DFT results

At the r²SCAN, under hydrostatic pressure level, Cu2Sb-type AlGeMn (P4/nmm, #129) shows a bulk modulus under hydrostatic pressure of 109 GPa.

According to HSE06, trigonal CCa4La2Te5 (P-3m1, #164) has a calculated least direct gap of 0.85 eV.

According to r²SCAN+U, ZnNi4O5 (C2/m) has a largest atomic moment of 1.67 μB, a magnetisation of 0.00 T and a lead of parallel spins over the best other order of -81 meV per magnetic atom.

At the r2SCAN level, hexagonal B4GeNb2V (P-6m2, #187) shows a bulk modulus of 246 GPa.

According to r2SCAN, cubic BeCo2V (Fm-3m, #225) has a density of 7.14 g/cm³, a cohesive energy of 4.75 eV/atom and a states at Fermi level of 0.30 per eV per atom.

At the PBE level, orthorhombic KO (Immm, #71) shows a magnetic moment of 0.00 μB/atom.

At the r2SCAN level, monoclinic La2Os2Zn (C2/c, #15) shows a volume of 22.3 Å³/atom.

According to r²SCAN+rVV10, TlAgS2 (I-42d) has a magnetic moment of 0.00 μB/atom.

At the r²SCAN+U level, rhombohedral CrNiO3 (R3c, #161) shows a formation energy of -1.69 eV/atom.

According to r2SCAN, cubic La3MgN (Pm-3m, #221) has a volume of 27.8 Å³/atom.

In experiments on CrTe (P63/mmc), the ordered moment is 2.45 μB (NiAs type, for Cr) and the saturation magnetisation is 0.31 T (NiAs type, 293 K). According to r2SCAN, NiAs-type CrTe (P63/mmc) has a largest atomic moment of 3.86 μB, a magnetisation of 0.98 T, a size of the spin polarisation at Fermi level of 100 % and a lead of parallel spins over the best other order of 87.9 meV per magnetic atom.

According to r2SCAN, hexagonal GdSi2 (P6/mmm, #191) has a volume of 19.4 Å³/atom.

At the PET-MAD, harmonic, on a structure that the potential relaxed and DFT didn't level, tetragonal Au2CsKS4 (P4/mnc, #128) (element: K) shows a root-mean-square displacement of K along one axis at 298 K by a learned potential of 0.187 Å.

Measurements on AgReO4 (I41/a) find a formation enthalpy of -736.38 kJ/mol. At the r2SCAN level, AgReO4 (I-42m) shows a formation energy of -1.37 eV/atom.

According to r2SCAN, tetragonal LiNiO4Rb2 (I-4, #82) has a largest atomic moment of 2.10 μB, a magnetisation of 0.00 T and a lead of parallel spins over the best other order of -26 meV per magnetic atom.

According to r²SCAN+D4, triclinic Cl6IOV (P-1, #2) has a density of 2.80 g/cm³ and an energy above competing phases of 42 meV/atom.

At the HSE06 level, CsNa2BP2 (R-3m) shows a calculated least direct gap of 2.36 eV.

Experiment gives BBe2F2KO3 (R32) an optical gap of 8.43 eV (UV absorption edge). According to HSE06, rhombohedral BBe2F2KO3 (R32, #155) has a calculated least direct gap of 8.14 eV.

According to r2SCAN, cubic AlMgPt2 (Fm-3m, #225) has a magnetic moment of 0.00 μB/atom.

At the r2SCAN level, rhombohedral N2SrZr (R-3m, #166) shows a density of 5.89 g/cm³ and an energy above competing phases of 7 meV/atom.

According to r2SCAN, rhombohedral Ga2Ni3Se2 (R-3m, #166) has a volume of 15.3 Å³/atom.

According to r²SCAN+U, trigonal FeO2 (P-31m, #162) has a density of 4.25 g/cm³, an energy above competing phases of 323 meV/atom and a states at Fermi level of 0.50 per eV per atom.

At the r2SCAN level, monoclinic AgMn2O4 (C2/c, #15) shows a largest atomic moment of 3.24 μB, a magnetisation of 0.00 T and a lead of parallel spins over the best other order of -41 meV per magnetic atom.

At the HSE06+D3 level, PdPtI4 (C2221) shows a formation energy of -0.20 eV/atom.